Computed values

compound & space group & theory & result & lab value \\
\hline
scandium orthoniobate (ScNbO$_{4}$) & P$\bar{4}$m2 & GGA-PBE & calculated lowest direct bandgap 2.157 eV & ScNbO4 (monoclinic wolframite-type, P2/c): band gap 4.8 eV (powder, UV-vis diffuse reflectance) \\
Nowotny–Juza lithium zinc phosphide & - & GGA-PBEsol & a 5.674 Å; ρ 3.756 g/cm^3; average distance from each atom to its closest neighbor 2.457 Å; distance from zinc to the closest atom in its first coordination shell 2.457 Å; longest Zn bond length in the first coordination shell 2.457 Å & a = 5.76 Å \\